DFT results

With HSE06 hybrid DFT, we obtain for PuRbGe₂Cl₈ (space group P-1, No. 2) a calculated least direct gap of 3.36 eV. Calculations on SnThRb₂Te₄ (space group P2/m, No. 10) with HSE06 hybrid DFT yield a calculated least direct gap of 1.54 eV, a calculated band gap with spin-orbit coupling of 1.30 eV and a calculated least direct gap with spin-orbit coupling of 1.48 eV. Calculations on Be₂CeBa₂As₄ (space group C2/m, No. 12) with HSE06 hybrid DFT yield a calculated least direct gap of 1.21 eV and a calculated band gap with spin-orbit coupling of 0.87 eV. With r²SCAN+rVV10, we obtain for HgLiSeI (space group Pmma, No. 51) a calculated least direct gap of 2.55 eV and a calculated band gap with spin-orbit coupling of 2.37 eV. With HSE06 hybrid DFT, we obtain for Na(H2SeO3)(HSeO3) (space group Pc) a calculated least direct gap of 5.37 eV and a calculated band gap with spin-orbit coupling of 5.30 eV. In the lab, Na(H2SeO3)(HSeO3) (P21/c) shows an optical gap of 4.9 eV (single crystal, 298 K, approximate value, optical absorption edge). In the lab, Na(H2SeO3)(HSeO3) (α, P21/c) shows an optical gap of 4.95 eV (single crystal, 293 K, optical absorption edge). Calculations on AcBiNa₂F₈ (space group Pmmm, No. 47) with HSE06 hybrid DFT yield a calculated least direct gap of 6.73 eV, a calculated band gap with spin-orbit coupling of 5.36 eV and a calculated least direct gap with spin-orbit coupling of 5.84 eV. Calculations on Cd₂AgTlCl₈ (space group P2/m, No. 10) with HSE06 hybrid DFT yield a calculated least direct gap of 1.80 eV, a calculated band gap with spin-orbit coupling of 1.65 eV and a calculated least direct gap with spin-orbit coupling of 1.79 eV. With HSE06 hybrid DFT, we obtain for C₁₃H₄F₅N (space group P-1, No. 2) a calculated least direct gap of 2.57 eV and a calculated band gap with spin-orbit coupling of 2.57 eV. With HSE06 hybrid DFT, we obtain for CoB₂F₈ (space group C2/c, No. 15) a calculated least direct gap of 5.50 eV. Calculations on CuTaS3 (space group Pnma) with HSE06 hybrid DFT yield a calculated least direct gap of 1.19 eV, a calculated band gap with spin-orbit coupling of 1.15 eV and a calculated least direct gap with spin-orbit coupling of 1.19 eV. As measured, it has a band gap of 1.24 eV (photoluminescence) and an optical gap of 1.0 eV (roughly, at an unstated temperature, by diffuse reflectance, on a powder). With HSE06 hybrid DFT, we obtain for MgAg₂F₄ (space group Cmmm, No. 65) a calculated least direct gap of 3.45 eV and a calculated band gap with spin-orbit coupling of 3.14 eV. With HSE06 hybrid DFT, we obtain for ThMnI₆ (space group P-31m, No. 162) a calculated least direct gap of 2.96 eV and a calculated band gap with spin-orbit coupling of 2.87 eV. Calculations on Rb3Bi2Br3Cl6 (space group P321) with r²SCAN+rVV10 yield a calculated least direct gap of 3.28 eV and a calculated band gap with spin-orbit coupling of 2.16 eV. Calculations on PtP₂O₇ (space group P-1, No. 2) with r2SCAN meta-GGA yield a calculated least direct gap of 2.06 eV and a calculated band gap with spin-orbit coupling of 2.02 eV. Calculations on Ca4GeP4 (space group P42/nmc) with HSE06 hybrid DFT yield a calculated least direct gap of 0.80 eV and a calculated band gap with spin-orbit coupling of 0.79 eV. Calculations on CdBa₂AsP (space group Cmc2₁, No. 36) with HSE06 hybrid DFT yield a calculated least direct gap of 1.29 eV and a calculated band gap with spin-orbit coupling of 1.27 eV. With HSE06 hybrid DFT, we obtain for MoSrN₃ (space group P1, No. 1) a calculated least direct gap of 1.61 eV and a calculated band gap with spin-orbit coupling of 1.41 eV. With HSE06 hybrid DFT, we obtain for MnCu₂YSr₂O₇ (space group Ima2, No. 46) a calculated least direct gap of 2.21 eV. Calculations on NH₄I (space group P4/nmm, No. 129) with HSE06 hybrid DFT yield a calculated least direct gap of 4.70 eV, a calculated band gap with spin-orbit coupling of 4.56 eV and a calculated least direct gap with spin-orbit coupling of 4.56 eV. Calculations on ZnPbRb₂Cl₆ (space group R-3, No. 148) with HSE06 hybrid DFT yield a calculated least direct gap of 4.51 eV, a calculated band gap with spin-orbit coupling of 3.51 eV and a calculated least direct gap with spin-orbit coupling of 4.19 eV. With r²SCAN+rVV10, we obtain for C₁₈H₁₂O₄S₄ (space group P-1, No. 2) a calculated least direct gap of 2.53 eV. Calculations on YGdRb₂Se₄ (space group P-3m1, No. 164) with HSE06 hybrid DFT yield a calculated least direct gap of 2.79 eV. Calculations on AgBi(CO3)2 (space group C2/c) with HSE06 hybrid DFT yield a calculated least direct gap of 4.65 eV, a calculated band gap with spin-orbit coupling of 3.80 eV and a calculated least direct gap with spin-orbit coupling of 3.96 eV. Calculations on KMgCoCl6 (space group P312) with r²SCAN+U+rVV10 yield a calculated least direct gap of 2.53 eV.